First-principles data

With SOGGA, we obtain for tetragonal ScCr2Ge2 (I4/mmm, #139) a net spin moment of 0.0 μ_B/atom.
With hybrid DFT (HSE06), we obtain for Cr2Cu2SbS6 (C2/m) (spins up-up-down) a net spin moment of 0.1 μ_B/atom.
With HISS, we obtain for Zr2OsCo (R-3m) (remark: not the ground state) a net spin moment of 0.0 μ_B/atom.
With DFT (LDA), we obtain for tetragonal Rb2VCl2Br4 (I4/mmm, #139) (parallel spin alignment) a net spin moment of 0.1 μ_B/atom.
With MGGAC, we obtain for orthorhombic IrCr2SbO8 (Cmmm, #65) (under uniaxial strain of +1.5% in the [001] direction) (remark: doubtful) a net spin moment of 0.3 μ_B/atom.
Calculations on monoclinic Fe2P2O7 (C2/m, #12) (under uniaxial strain of +1% in the [010] direction) with TPSS yield a net spin moment of 0.7 μ_B/atom.
Calculations on HoPo (I4/mmm) (+3% biaxial strain in the (001) plane, other dimensions held) with hybrid DFT (HSE06) (remark: doubtful: the cells may be in different spin or electronic states, so their differences needn't come from the stated change) yield a net spin moment of 0.0 μ_B/atom.
With r²SCAN+D3(BJ), we obtain for CuP2VS6 (P2/c) (remark: not the ground state) a net spin moment of 0.2 μ_B/atom.
Calculations on monoclinic Mg4NiO5 (C2/m, #12) (uud state) with WC yield a net spin moment of 0.1 μ_B/atom.
With hybrid DFT (HSE06), we obtain for FeCu (P4/mmm) a net spin moment of 1.5 μ_B/atom. Experimentally, FeCu (alloy, Fm-3m) has a saturation moment per atom of 1.162 μB (0 K, saturation magnetization).
Calculations on hexagonal CoNi5 (P-62m, #189) ((0001) plane strained biaxially by -1%) with TM yield a net spin moment of 0.8 μ_B/atom.
With AM05, we obtain for tetragonal Fe2PtNi3 (P4/mmm, #123) a net spin moment of 1.2 μ_B/atom.